Simulation summary

HSE06@PBE predicts that Cd$_{4}$PbSe$_{5}$ (Imm2) has a theoretical direct band gap of 1.949 eV.
HSE06@PBE gives Al$_{6}$SSe$_{5}$ (Cm) a theoretical direct band gap of 2.241 eV.
HSE06@PBE gives BaCaF2Cl2 (P4mm) (+1.6% uniaxial strain along [001]) a theoretical direct band gap of 6.463 eV.
HSE06@PBE gives Ba2BiTaO6 (Pmm2) (+3% biaxial strain in the (100) plane) a theoretical direct band gap of 3.227 eV. In the lab, Ba2BiTaO6 (R-3) shows a band gap of 3.2 eV (film, 40 nm, optical absorption).